## tetragonal tristrontium silicate (Sr$_3$SiO$_5$) (space group I4/mcm)
SevenNet-0+D3(BJ) (machine-learned potential) results
volume: 14 Å³/atom
measured: Sr3SiO5 (P4/ncc): volume 14.44 Å³/atom (diffraction)

## tetragonal ordered V$_3$W$_{0.5}$Mo$_{0.5}$ (space group P4/mmm)
PET-OMAD-S (machine-learned potential) results
bulk modulus: 191 GPa

## Li2SiS3 (space group Cc)
PBEsol results
bulk modulus: 37 GPa

## tetragonal intermetallic AlZn (space group I4$_1$/amd)
LDA results
volume: 15 Å³/atom

## Ti2ZnN (space group P63/mmc), +1% biaxial strain in the (0001) plane
PBEsol results
density of states within about 0.2 eV of the Fermi level: 0.489 states/eV per atom
energy relative to the unstrained cell: 2.496 meV/atom
mean in-plane stress, positive in tension: 3.379 GPa

## orthorhombic RuPtO$_4$ (ruthenium platinum oxide) (space group Cmmm), at 2 GPa
PBEsol results
lowest optical phonon at the zone centre (negative if imaginary): 77.65 cm⁻¹

## orthorhombic ordered AlP$_{0.5}$As$_{0.5}$ (space group Pmn2$_1$)
PBEsol results
volume: 22 Å³/atom

## tetragonal intermetallic Y$_2$RuZn (space group P4/mmm)
LDA results
remark: doubtful
mean Fermi velocity: 4.708 10⁵ m/s

## MgLaNi2As2 (space group P-3m1)
LDA results
volume: 17 Å³/atom

## hexagonal Ti$_3$Si$_5$ (titanium silicide) (space group P-62m), on the lattice of Sc3Si5
PBEsol+DMFT results
largest lasting moment of a d shell in the paramagnet: 0.200 μB
largest instantaneous moment of a d shell: 1.671 μB
mass enhancement of the quasiparticles: 1.183

## hexagonal intermetallic BaZnGa (space group P-6m2)
r2SCAN results
resistivity times mean free path, ρλ (in the basal plane): 11.20 10⁻¹⁶ Ω m²
resistivity times mean free path, ρλ (along c): 73.59 10⁻¹⁶ Ω m²

## tetragonal germanium diselenide (GeSe$_2$) (space group I4$_1$/amd)
vdW-DF3-opt1 results
lowest optical phonon at the zone centre (negative if imaginary): -48.16 cm⁻¹

## Mg$_3$PbTeSSe$_2$ (space group Cm)
HSE06 results
calculated band gap: 2.5 eV

## YSc2InN4 (space group P4mm), +1.5% biaxial strain in the (001) plane
HSE06 results
calculated band gap: 1.5 eV

## monoclinic ordered LaTa$_{0.5}$Nb$_{0.5}$S$_4$ (space group C2)
PET-MAD-S 1.6 (machine-learned potential) results
elastic Debye temperature: 279.9 K

## trigonal MgZn$_2$S$_3$ (magnesium zinc sulfide) (space group P3m1)
r2SCAN results
lattice constant a: 3.868 Å
lattice constant c: 9.505 Å
density: 3.388 g/cm³
mean distance to the nearest neighbour: 2.348 Å
shortest distance from Mg to its first shell of neighbours: 2.399 Å
longest distance from Mg to its first shell of neighbours: 2.449 Å

## monoclinic Li$_2$SiTe$_3$ (space group Cc)
r2SCAN+D3(BJ)-ATM results
mean electron mass: 1.01 m_e

## orthorhombic Ca$_2$IrCuN$_2$ (calcium iridium copper nitride) (space group Pmmm)
MACE-MPA-0 (machine-learned potential) results
volume: 16 Å³/atom

## monoclinic KTlCu$_4$Nb$_2$S$_8$ (space group Pm), -2% biaxial strain in the (100) plane
HSE06 results
calculated smallest direct gap: 2.500 eV

## CV2 (space group P-3m1)
HSE06 results
lowest optical phonon at the zone centre (negative if imaginary): 207.1 cm⁻¹

## tetragonal ordered Sn$_{0.9}$Si$_{0.1}$ (space group I-4)
HSE06 results
density of states within about 0.4 eV of the Fermi level: 0.028 states/eV per atom
highest zone-centre vibration of the computed cell: 324.3 cm⁻¹

## hexagonal Y$_2$Co$_2$Te (yttrium cobalt telluride) (space group P-6m2)
r2SCAN+SOC results
net moment: 0.5 μB/atom

## monoclinic ordered MgAg$_2$SiSe$_{0.5}$S$_{3.5}$ (space group Pm)
PBEsol results
mean electron mass: 0.21 m_e

## monoclinic MgAgS$_2$O$_6$ (space group C2/m)
rMS-RPBEl results
volume: 14 Å³/atom

## orthorhombic ordered Cd$_{0.75}$Zn$_{0.25}$Te$_{0.25}$S$_{0.75}$ (space group Pmm2)
MACE-MPA-0 (machine-learned potential) results
shear modulus (Hill average): 16.12 GPa
Young's modulus (Hill average): 43.50 GPa
highest zone-centre vibration of the computed cell: 255.9 cm⁻¹
energy of mixing from Cd3ZnS4 and Cd3ZnTe4 in the Pmm2 structure: 23.55 meV/atom
Poisson's ratio (Hill average): 0.349
longitudinal speed of sound in a polycrystal: 3.798 km/s

## hexagonal cadmium nitride (Cd$_3$N$_2$) (space group P6$_3$/mmc)
MACE-MPA-0 (machine-learned potential) results
bulk modulus: 101 GPa

## monoclinic La$_4$N$_2$S$_3$ (space group C2/c), +1.5% uniaxial strain along [010]
r2SCAN+D3(BJ)-ATM results
mean electronic relative permittivity: 6.312
long-wavelength refractive index (mean over directions): 2.512

## trigonal Ca$_2$LuS$_3$ (calcium lutetium sulfide) (space group P-3m1)
r2SCAN results
energy of formation: -2.3 eV/atom

## cubic intermetallic Au$_4$Mg$_3$In$_5$ (space group P-43m)
PBEsol results
remark: without LO-TO splitting
top optical phonon: 216 cm-1

## orthorhombic Li$_2$MgBr$_4$ (lithium magnesium bromide) (space group Cmmm)
TM results
volume: 23 Å³/atom

## InGa2AlSb2As2 (space group Cm)
LDA results
volume: 26 Å³/atom

## InAlPSb (space group Pmm2), -1% biaxial strain in the (001) plane
SevenNet-l3i5+D3(BJ) (machine-learned potential) results
volume: 27 Å³/atom